First-principles data

Q: What does GFN1-xTB (tight binding) give for hexagonal-diamond Ge (#194) (uniaxially strained by -1% along [1-100])?
A: The atomic volume is 24.2 A^3/atom.
Experiment gives unstrained Ge (Fd-3m) a volume of 22.63 Å³/atom (298 K, diffraction).

Q: What does rVV10 give for TaMoS3Te (#156)?
A: The bulk modulus B0 is 54 GPa.

Task: estimate the DFT-HSE06 result for Sr5EuMg2Ag4 (#139).
Answer: heat of formation -0.16 eV per atom

Task: estimate the DFT-PBEsol result for AgAlTe2 (#122) ((110) plane strained biaxially by -1.6%).
Answer: atomic volume 29.4 A^3/atom
In the lab, unstrained AgAlTe2 (I-42d) shows a volume of 29.31 Å³/atom (diffraction).

Task: estimate the GW (G0W0 from PBEsol) result for CsCl-type CoGa ((111) plane strained biaxially by +2%).
Answer: calculated energy band gap 0.00 eV

Q: What does BLYP give for Sb2Te5 (#43)?
A: The heat of formation is -0.01 eV per atom.

Q: What does bond-order (force field) give for zincblende ZnTe ((001) plane strained biaxially by -0.5%)?
A: The atomic volume is 27.3 A^3/atom.
Experimentally, unstrained ZnTe (F-43m) has a volume of 28.22 Å³/atom (diffraction).

Q: What does DFT-PBEsol give for KGaTe2 (#140)?
A: The bulk modulus B0 is 21 GPa.

Q: What does DFT-PBEsol give for ferroelectric LiTaO3 (under 15 GPa)?
A: The lowest q = 0 optical phonon frequency ν_opt (minus sign if imaginary) is 152.9 cm⁻¹, the isotropic average of the lattice thermal conductivity tensor at 300 K is 10.58 W/mK, the c-axis phonon thermal conductivity κph at T = 300 K is 12.95 W/mK and the isotropic average of the lattice thermal conductivity tensor at 300 K in the absence of isotopic disorder is 10.60 W/mK.
Experiment gives LiTaO3 (R3c) at ambient pressure a thermal conductivity of 4.4 W/(m K) (298 K).

Q: What does PBEsol+U give for Mg2SiSe4 (Fd-3m) (at 1.5 GPa) (remark: doubtful: the gap is so narrow that the bands may be crossed or inverted)?
A: The calculated energy band gap is 0.12 eV.

Task: estimate the DFT-PBEsol result for TiZnRhGa (I-4m2) (remark: doubtful: the cell is unstable against strain in DFT).
Answer: single-crystal elastic constant C11 257.0 GPa, single-crystal elastic constant C12 73.93 GPa, single-crystal elastic constant C13 163.3 GPa, single-crystal elastic constant C33 188.2 GPa and single-crystal elastic constant C44 83.03 GPa

Q: What does DFT (LDA) give for GaAl2BP4 (#6)?
A: The atomic volume is 17.6 A^3/atom.

Task: estimate the DFT-r2SCAN result for Y7InO12 (Pm).
Answer: density ρ 6.040 g cm⁻³, mean distance to the closest neighbouring atom 2.246 Å, length of lattice vector a 5.960 Å, b 3.298 Å, length of lattice vector c 13.00 Å and interaxial angle β in the conventional cell 90.94 degrees

Task: estimate the DFT-PBEsol result for NaLiZnS2 (#156).
Answer: calculated energy band gap 1.84 eV
In the lab, NaLiZnS2 (alloy, P-3m1) shows a band gap of 3.41 eV (UV-Vis transmission).

Q: What does PBEsol+D3(BJ) give for BaGa2B2O7 (#155) (remark: doubtful)?
A: The direction-averaged hole mass mh (harmonic mean) is 7.569 m_e.

Task: estimate the DFT-HSE06 result for Ta4W (#166) (using the V4W cell parameters).
Answer: calculated energy band gap 0.00 eV